First-principles data

At the DFT (LDA) level, In2PSb (space group P-4m2) (remark: doubtful) shows a Hill shear modulus of 24.82 GPa, a Young's modulus E in the Hill approximation of 65.14 GPa, a single-crystal elastic constant C11 of 93.05 GPa, a single-crystal elastic constant C12 of 34.81 GPa, a single-crystal elastic constant C13 of 45.49 GPa and a single-crystal elastic constant C33 of 82.65 GPa.
At the DFT-PBE level, NaNbSe2 (space group P63/mmc) shows a Hill shear modulus of 38.24 GPa, a Young's modulus E in the Hill approximation of 95.12 GPa, a single-crystal elastic constant C11 of 127.9 GPa, a single-crystal elastic constant C12 of 39.01 GPa and a single-crystal elastic constant C13 of 31.87 GPa.
At the SevenNet-0 (machine-learned potential) level, TaMoCo6 (space group P4/mmm) shows a Hill shear modulus of 66.42 GPa, a Young's modulus E in the Hill approximation of 182.5 GPa, a single-crystal elastic constant C11 of 310.6 GPa, a single-crystal elastic constant C12 of 222.1 GPa, a single-crystal elastic constant C13 of 206.7 GPa and a single-crystal elastic constant C33 of 285.8 GPa.
At the SevenNet-0 (machine-learned potential) level, VIr2TaO8 (space group Cmm2) shows a Hill shear modulus of 58.84 GPa, a Young's modulus E in the Hill approximation of 161.9 GPa, a Poisson's ratio (Hill) of 0.376, a speed of sound (longitudinal, polycrystalline) of 5.687 km/s, a S-wave velocity of the polycrystalline material of 2.534 km/s and a Debye characteristic temperature from elastic data of 380.0 K.
At the PET-OMat-S+D3(BJ) (machine-learned potential) level, CsRbMnH6 (space group F-43m) shows a Hill shear modulus of 5.52 GPa, a Young's modulus E in the Hill approximation of 14.68 GPa, a single-crystal elastic constant C11 of 21.89 GPa, a single-crystal elastic constant C12 of 10.62 GPa and a single-crystal elastic constant C44 of 5.44 GPa.
At the SevenNet-l3i5 (machine-learned potential) level, ZrSiO4 (space group Cmmm) shows a Hill shear modulus of 120.2 GPa, a Young's modulus E in the Hill approximation of 310.2 GPa, a Poisson's ratio (Hill) of 0.290, a speed of sound (longitudinal, polycrystalline) of 9.246 km/s, a S-wave velocity of the polycrystalline material of 5.025 km/s and a Debye characteristic temperature from elastic data of 758.4 K. As measured, ZrSiO4 (zircon, I41/amd) has a shear modulus of 108.92 GPa (single crystal, 298 K, Hill average from single-crystal elastic constants, ultrasonic pulse), a Young's modulus of 172 GPa (approximate), a Poisson's ratio of 0.25 (298 K) and a Debye temperature of 725 K (derived from elastic constants). As measured, ZrSiO4 (zircon, metamict) has a longitudinal speed of sound of 8.308 km/s (single crystal, 298 K, metamict (radiation-damaged), Hill average from single-crystal elastic constants, ultrasonic pulse) and a transverse speed of sound of 4.479 km/s (single crystal, 298 K, metamict (radiation-damaged), Hill average from single-crystal elastic constants, ultrasonic pulse).
At the SevenNet-l3i5 (machine-learned potential) level, WRuIr2O8 (space group Pmmm) shows a Hill shear modulus of 80.80 GPa and a Young's modulus E in the Hill approximation of 217.6 GPa.
According to PET-MAD-S 1.6 (machine-learned potential), rock-salt SnTe has a Hill shear modulus of 20.09 GPa, a Young's modulus E in the Hill approximation of 51.22 GPa, a single-crystal elastic constant C11 of 100.3 GPa, a single-crystal elastic constant C12 of 6.71 GPa, a single-crystal elastic constant C44 of 10.46 GPa and a Poisson's ratio (Hill) of 0.275. In experiments on it, the shear modulus is 20.8 GPa (isotropic average of measured elastic constants), the Young's modulus is 51.2 GPa (ultrasonic pulse echo), the C11 is 109.3 GPa (cubic, 293 K), the C12 is 7.5 GPa (298 K), the C44 is 11.72 GPa (298 K) and the Poisson's ratio is 0.267 (isotropic average of measured elastic constants).